Computed values

AlGaSe3 (No. 148)
functional: PBE+D3(BJ)
remark: doubtful
density of states within about 0.2 eV of the Fermi level: 0.010 states/eV per atom

Ga3AlP2As2 (Cm), -1.5% uniaxial strain along [001]
functional: DFT (PBE)
volume: 22.0 Å³/atom

zinc blende indium phosphide (No. 216), uniaxial strain ∥ [111]: -2%
functional: Vashishta (force field)
remark: without LO-TO splitting
highest zone-center phonon frequency: 329 cm-1
experimental value: unstrained InP (zinc blende, F-43m): highest zone-centre phonon = 302 cm⁻¹ (confocal micro-Raman)

Ta2O5 (Pbam)
functional: DFT-LDA
formation energy: -3.10 eV/atom
experimental value: Ta2O5 (β): formation enthalpy = -489 kcal/mol (powder, 298.15 K, combustion bomb calorimetry)

Ni5PdFeRe (No. 123)
functional: AM05
net magnetic moment: 0.56 μB/atom

TiLuGe (No. 129)
functional: DFT (PBEsol)
formation energy: -0.75 eV/atom

ordered InP0.6As0.4 (No. 119)
functional: GFN1-xTB (tight binding)
volume: 27.1 Å³/atom

Ge3Si13 (Cm)
functional: HSE06@PBE
calculated smallest direct gap: 1.467 eV

TiV2NbO8 (C2/m), +1% biaxial strain in the (010) plane, other dimensions held
functional: PET-OMat-S (machine-learned potential)
energy relative to the unstrained cell: 2.591 meV/atom
mean in-plane stress, positive in tension: 3.638 GPa

Zr2Ta2CN3 (No. 123), at 8 GPa
functional: r2SCAN meta-GGA
volume: 11.2 Å³/atom

NbTiBa2O6 (No. 123)
functional: DFT (PBE)
density of states within about 0.2 eV of the Fermi level: 0.205 states/eV per atom

AuKTe5 (No. 72)
functional: HSE06@PBE
calculated band gap: 0.89 eV

Co3MgO4 (No. 6)
functional: DFT (PBEsol)
largest spin moment on one atom: 2.526 μB

Al6Co2RhRu3 (No. 8), -3.6% biaxial strain parallel to (001), zero out-of-plane strain
functional: DFT (PBEsol)
energy relative to the unstrained cell: 58.67 meV/atom
mean in-plane stress, positive in tension: -22.43 GPa

Sr6CN2Se (No. 123)
functional: SevenNet-0 (machine-learned potential)
bulk modulus: 43 GPa

In3Sc4N7 (No. 166), R-3m chemical order, 14% hetero-pairs
functional: vdW-DF
energy relative to the R-3m order with 29% unlike pairs: -5.678 meV/atom

Ga7PAs6 (No. 160)
functional: DFT (PBE)
lattice constant a: 4.039 Å
lattice constant c: 69.22 Å
density: 4.934 g/cm³
mean distance to the nearest neighbour: 2.463 Å

ordered In0.25Ga0.75As (No. 38), biaxially strained by +3% in the (001) plane
functional: r2SCAN meta-GGA
remark: without LO-TO splitting
highest zone-center phonon frequency: 243 cm-1

V3InN4 (Pm-3m)
functional: r2SCAN meta-GGA
remark: not the ground state; doubtful
volume: 10.1 Å³/atom

Al2Zn3Ge3N8 (No. 35), biaxially strained by +0.75% in the (001) plane
functional: DFT (PBEsol)
longest distance from Al to its first shell of neighbours: 2.007 Å
strain normal to the (001) plane: -1.016 %

InY2N3 (No. 164)
functional: DFT (PBEsol)
shear modulus (Hill average): 96.06 GPa
Young's modulus (Hill average): 242.9 GPa
elastic constant C11: 328.0 GPa
elastic constant C12: 105.2 GPa
elastic constant C13: 92.55 GPa

Sn2WZrSe4S4 (No. 12), biaxially strained by +0.75% in the (100) plane
functional: r2SCAN meta-GGA
remark: doubtful: the average over energy may be far from the value at the Fermi level itself, and can even change the other way
density of states within about 0.4 eV of the Fermi level: 0.388 states/eV per atom

LiKHI (No. 99), biaxially strained by +1.5% in the (100) plane
functional: PBE+D3(BJ)
remark: doubtful
mean electron effective mass: 0.65 m_e

Bi2InSb3Te9, sheet
functional: revPBE
remark: doubtful
electron affinity: 4.34 eV

manganese arsenide (MnAs) (No. 216)
functional: MACE-MPA-0 (machine-learned potential)
formation energy: 0.13 eV/atom
experimental value: MnAs (NiAs type, P63/mmc): formation enthalpy = -57.7 kJ/mol, or -0.299 eV/atom (298 K)

ZnSnO2 (No. 36)
functional: r2SCAN+rVV10
mean electron effective mass: 0.24 m_e

Sn2Cu5Pd (No. 6), uniaxial strain ∥ [100]: -1%
functional: AM05
density of states within about 0.2 eV of the Fermi level: 0.313 states/eV per atom

Nb3CN2 (C2/m), -0.75% biaxial strain in the (001) plane
functional: PET-OMAD-S (machine-learned potential)
energy relative to the unstrained cell: 1.905 meV/atom
mean in-plane stress, positive in tension: -3.906 GPa

Bi3SbS3Te3, freestanding sheet
functional: r2SCAN meta-GGA
remark: doubtful
electron affinity: 4.85 eV

ordered InP0.5As0.5 (No. 156)
functional: GLLB-SC
calculated band gap: 0.67 eV

tungsten triselenide (WSe3) (No. 127)
functional: SCAN
calculated smallest direct gap: 0.821 eV

ordered Zr0.5Hf0.5N (No. 123)
functional: MS2
density of states within about 0.2 eV of the Fermi level: 0.298 states/eV per atom
mean Fermi velocity: 10.51 10⁵ m/s